First-principles data

Formula  Space group  Case  measured  Method  Remark  Result
RbGe3As3  Pnma  -  -  HSE06 hybrid DFT  -  net magnetic moment 0.00 μB per atom
Hf3Co2In3  P-62m  (10-10) surface  -  r2SCAN meta-GGA  -  work function 4.22 eV
strontium gallium tantalate  I4/m  -  -  HSE06 hybrid DFT  -  computed least direct gap 5.69 eV
Sc2O2S  P63/mmc  start: r²SCAN  -  GW (G0W0 from r2SCAN)  -  computed band gap 3.88 eV
Tb5AgTl4  P4/mmm  (105) surface  -  r2SCAN meta-GGA  -  surface energy 0.90 J/m²
RbNa2NbO4  P21/m  -  -  r2SCAN meta-GGA  -  net magnetic moment 0.00 μB per atom
Ruddlesden-Popper Sr3Mo2O7  I4/mmm  (101) surface  -  r2SCAN meta-GGA  -  work function 1.63 eV
Hf6CoSb2  P-62m  -  -  the Boltzmann equation for a metal (r2SCAN, scaled by Ziman's formula, with PBEsol's spin-orbit correction)  -  phonon-limited resistivity at 77 K by Ziman's formula in r2SCAN, with any correction for spin-orbit coupling 11.94 μΩ cm
Y5Sc4Ga4  I4/m  -  -  Meep, on r2SCAN  -  wire-grid extinction ratio at 193 nm 19.0 dB; wire-grid transmittance at 193 nm 30 %
YAlTeO6  P-31c  -  -  r2SCAN meta-GGA  -  computed least direct gap 4.57 eV
ZrSnSe4  Imm2  -  -  rev-vdW-DF2  -  formation energy -0.85 eV per atom
Sc2S  Pnma  -  -  r2SCAN meta-GGA  the magnetic order is undecided  largest atomic moment 0.21 μB; magnetisation 0.09 T; size of the spin polarisation at Fermi level 6 %; lead of parallel spins over the best other order 1 meV per magnetic atom
PtTe2  P-3m1  -  -  r2SCAN meta-GGA  -  root-mean-square Fermi velocity 6.59 10⁵ m/s; plasma frequency along a 4.44 eV; plasma frequency along b 4.44 eV; plasma frequency along c 4.13 eV; mean plasma frequency within the layers in r2SCAN 4.44 eV
CuAlSnS4  Imma  -  -  BSE on r2SCAN  -  linear dichroism of the S K edge 0.26 Mb; depth of the S K edge's first peak under the conduction band by the Bethe-Salpeter equation 0.0 eV
LaNi5In  P63/mmc  gap: HSE06  -  an index that was given by hand  with an index that was given by hand  mask's difference in best focus between two pitches 5.8 nm; thickness for an optical density of 3 at 193 nm 56 nm; contrast of the mask's dense lines 96.9 %; film's refractive index n at 193 nm 2.00; film's extinction coefficient k at 193 nm 1.90
L21 Ru2VSi  -  -  -  r2SCAN meta-GGA  -  shear modulus 149 GPa; Young's modulus 379 GPa
ScGaO3  C2/m  -  -  r2SCAN, harmonic  -  lowest optical phonon at Γ (negative if imaginary) by r2SCAN 95 cm⁻¹; highest phonon at Γ without the LO shift by r2SCAN 742 cm⁻¹; lowest phonon among the waves that double the cell (negative if imaginary) by r2SCAN 67 cm⁻¹; most imaginary phonon (negative, or 0 if there is none) by r2SCAN 0 cm⁻¹; top of the phonon spectrum by r2SCAN 799 cm⁻¹; mean phonon frequency by r2SCAN 384 cm⁻¹
Mn6Co6Ga3Ge  R-3m  -  -  r2SCAN meta-GGA  -  bulk modulus 146 GPa
GeNb5Se8  C2/m  -  -  r2SCAN meta-GGA  -  net magnetic moment 0.00 μB per atom
Ba3MoO6  P21/c  -  -  HSE06 hybrid DFT  -  computed least direct gap 3.65 eV
Sc2Mo  P4/nmm  -  -  r2SCAN+rVV10  -  bulk modulus 83 GPa
LiBiPd2O4  P4/nmm  -  -  strained cells' stresses (r2SCAN)  -  longitudinal modulus, as AMSET was given it 126 GPa
Mg7SiN6  Ibam  -  -  derived from AMSET without the carriers' screening of phonons (r2SCAN's bands fitted to HSE06's, with spin-orbit coupling), and from the phonons' Boltzmann equation (r2SCAN)  -  peak figure of merit with holes at 900 K for the lattice scaled from 300 K 0.062
Sr2Ta2O7  Fd-3m  -  Sr2Ta2O7 (Cmc21): volume = 13.84 Å³/atom (diffraction)  r2SCAN meta-GGA  -  volume 13.7 Å³ per atom